r2SCAN+rVV10 run on Th3As4 [I-43d] finished: volume = 25 Å³/atom
DFT (r2SCAN) run on Li6ZnO4 [P42/nmc] finished: volume = 9 Å³/atom
DFT (r2SCAN) run on Ba2CuGaS4 [P21/m] finished: volume = 24 Å³/atom
r2SCAN+rVV10 run on As4CdIn2Si [I-42m] finished: volume = 26 Å³/atom
DFT (r2SCAN) run on BaLaFe2O6 [P4/mmm] finished: volume = 12 Å³/atom
DFT (r2SCAN) run on half-Heusler AsIrZr finished: volume = 19 Å³/atom
r2SCAN+rVV10 run on As2Sr2Zn [Cmc21] finished: volume = 27 Å³/atom
r2SCAN+rVV10 run on nevskite (BiSe) [P-3m1] finished: volume = 30 Å³/atom [measured: BiSe (Fm-3m): volume 26.87 Å³/atom (diffraction)]
DFT (r2SCAN) run on GeNbO12P3 [R3c] finished: volume = 13 Å³/atom
DFT (r2SCAN) run on NbO3Sr [Pnma] finished: volume = 13 Å³/atom [measured: volume 13.07 Å³/atom (diffraction)]
DFT (r2SCAN) run on KNaO5PrTa [P4/nmm] finished: volume = 15 Å³/atom
r2SCAN+rVV10 run on Br5KSn2 [I4/mcm] finished: volume = 31 Å³/atom
DFT (r2SCAN) run on LaNb3O9 [P21/m] finished: volume = 13 Å³/atom
DFT (r2SCAN) run on Ba3Zn6Si4TeO20 [C2/m] finished: volume = 13 Å³/atom
DFT (r2SCAN) run on AsKO2 [Pbcm] finished: volume = 18 Å³/atom [measured: volume 18.03 Å³/atom (diffraction)]
DFT (r2SCAN) run on AlHO4Sr3 [I4/mcm] finished: volume = 14 Å³/atom
r2SCAN+rVV10 run on Bi3Sr4 [I-43d] finished: volume = 37 Å³/atom [measured: volume 36.81 Å³/atom (diffraction)]
r2SCAN+rVV10 run on Ca5SSe4 [Immm] finished: volume = 25 Å³/atom
DFT (r2SCAN) run on Ba3Cu2Mg2P4 [P-3m1] finished: volume = 24 Å³/atom
r2SCAN+rVV10 run on InSbSe2 [R-3m] finished: volume = 27 Å³/atom
DFT (r2SCAN) run on Pt2Te [P63/mmc] finished: volume = 20 Å³/atom
DFT (r2SCAN) run on Li2O4SiSr [P3121] finished: volume = 11 Å³/atom
DFT (r2SCAN) run on TiGeO4 [I-4m2] finished: volume = 11 Å³/atom
DFT (r2SCAN) run on AsBaFMg [P4/nmm] finished: volume = 23 Å³/atom
DFT (r2SCAN) run on AlCr4CuSe8 [F-43m] finished: volume = 21 Å³/atom
DFT (r2SCAN) run on BaAsF5 [Pbcm] finished: volume = 17 Å³/atom
r2SCAN+rVV10 run on Cl10K4ORu2 [I4/mmm] finished: volume = 25 Å³/atom
r2SCAN+rVV10 run on GaS [C2/m] finished: volume = 22 Å³/atom [measured: GaS (P63/mmc): volume 21.57 Å³/atom (diffraction)]
r2SCAN+rVV10 run on IOPr [P4/nmm] finished: volume = 26 Å³/atom [measured: volume 25.49 Å³/atom (diffraction)]
DFT (r2SCAN) run on benitoite-type KMgO9P3 finished: volume = 13 Å³/atom [measured: volume 13.19 Å³/atom (diffraction)]
DFT (r2SCAN) run on Nb2PdS5 [C2/m] finished: volume = 19 Å³/atom
DFT (r2SCAN) run on Heusler Au2InTi finished: volume = 18 Å³/atom [measured: volume 17.38 Å³/atom (diffraction)]